| compound | space group | system | functional | remark | result | expt. |
|---|---|---|---|---|---|---|
| CaYPd4Ga2 | P-6m2 | neutral Y-on-Ga antisite, 32-atom cell | r2SCAN | - | average outward breathing displacement of the defect's nearest neighbours 0.122 Å; maximum displacement of a host atom from its unrelaxed position 0.168 Å | - |
| Ba2BiTaO6 | R-3 | Sr_{Ta} defect, sublattice concentration 1/4 | HSE06 | - | calculated widest DOS gap near the Fermi level EF 1.361 eV; calculated HOMO-LUMO energy gap ΔEHL 0.617 eV; total spin magnetic moment of the cell 3 Bohr magnetons; largest local magnetic moment (spin contribution) 0.311 Bohr magnetons | Ba2BiTaO6 (R-3): band gap 3.2 eV (film, 40 nm, optical absorption) |
| Ni2CuAl4 | Cm | - | PBEsol | - | electronic density of states near the Fermi level (within about 0.4 eV) 0.420 states/eV per atom | - |
| Ti3WAl2C2 | P3m1 | Ag_{Ti} defect (site 2 of 3), sublattice concentration 1/12 | PBEsol | - | ΔE_sub 4.00 eV | - |
| La2Cu2O5 | Pbam | Be_{Cu} defect, sublattice concentration 1/8 | HSE06 | - | electronic density of states near the Fermi level (within about 0.4 eV) 0.176 states/eV per atom | - |
| Sr2PdCuAs2 | P-6m2 | neutral Cu-on-Pd antisite, 24-atom cell, from the pure elements | PET-MAD-S 1.6 (machine-learned potential) | - | ΔEf 0.41 eV | - |
| Ca2BiO4 | Fd-3m | - | HSE06 | - | electronic density of states near the Fermi level (within about 0.4 eV) 0.334 states/eV per atom | - |
| Ca4Al6O13 | I-43m | Sb substituting for Ca, 1 in 8 | PBEsol | - | calculated widest DOS gap near the Fermi level EF 2.325 eV; calculated HOMO-LUMO energy gap ΔEHL 0.000 eV | - |
| PtPd3Al3Ge | R3 | O_{i}⁰ defect, 32 atoms per supercell | r2SCAN | - | electronic density of states near the Fermi level (within about 0.4 eV) 0.179 states/eV per atom | - |
| Nb2B3 | Cmcm | (001) surface, 9.3 Å film | r²SCAN+SOC | - | electronic density of states near the Fermi level (within about 0.2 eV) 0.285 states/eV per atom | - |
| CuPN2 | I-42d | Al substituting for P, 1 in 8 | HSE06 | - | calculated widest DOS gap near the Fermi level EF 2.637 eV; calculated HOMO-LUMO energy gap ΔEHL 0.000 eV; total spin magnetic moment of the cell 2 Bohr magnetons; largest local magnetic moment (spin contribution) 0.205 Bohr magnetons | - |
| BeZn2STe2 | P6_3mc | - | MACE-MPA-0 (machine-learned potential) | - | ΔEf -0.53 eV atom⁻¹ | - |
| B6N3P2As | P3m1 | Vac_{As}⁰ defect, 48 atoms per supercell | HSE06 | - | electronic density of states near the Fermi level (within about 0.4 eV) 0.061 states/eV per atom | - |
| monoclinic Ba2CoSi2O7 | - | Vac_{Ba}⁰ defect, 24 atoms per supercell | PBEsol | doubtful | calculated widest DOS gap near the Fermi level EF 2.099 eV | - |
| Co4Pd4PtNi4 | I4/m | - | PBEsol | - | V/N 12.2 Å³/atom | - |
| (100) W5Cr surface | C2/m | film thickness 9.3 Å | MS-B86bl | - | electronic density of states near the Fermi level (within about 0.2 eV) 0.697 states/eV per atom | - |
| Cu3V2O8 | P21/c | - | PBEsol | not the ground state; doubtful: the moment doesn't fit the electron count, so bands are partly filled on this k-mesh | electronic density of states near the Fermi level (within about 0.4 eV) 0.277 states/eV per atom; spin polarization near the Fermi level -24.50 %; largest local magnetic moment (spin contribution) 0.550 Bohr magnetons | - |
| copper chromium disulfide (CuCrS2) | R3m | - | AM05 | - | magnetic moment per atom 0.75 μB/atom | - |
| Sr2CN2F2 | P-3m1 | (11-20) surface, 10.0 Å film | PBEsol | - | E_vac − E_CBM 1.13 eV | - |
| Sr3Ag3Zn8 | C2/m | Al_{Zn} defect (5-fold site), sublattice concentration 1/16 | HSE06 | - | electronic density of states near the Fermi level (within about 0.4 eV) 0.389 states/eV per atom | - |
| Mo2Ru3Si3Ge2 | P2/m | Vac_{Si}⁰ defect (next to 2 Ge, 2 Mo, 6 Ru and 4 Si), relative to the pure elements, supercell of 30 atoms | LDA | doubtful: it includes the strain energy of another functional's geometry | ΔEf 2.09 eV | - |
| (11-20) Sc2N surface | P6_3mc | film thickness 9.6 Å | optPBE-vdW | doubtful: it includes the strain energy of another functional's geometry | surface energy σ 1.71 J/m2 | - |
| ordered Ta0.25Nb0.75Ni | I4mm | - | PBEsol | - | bulk modulus B 215 GPa | - |
| ZrCu4Zn | F-43m | Vac_{Zn}⁰ defect, relative to the pure elements, supercell of 24 atoms | PBEsol | - | ΔEf 2.06 eV | - |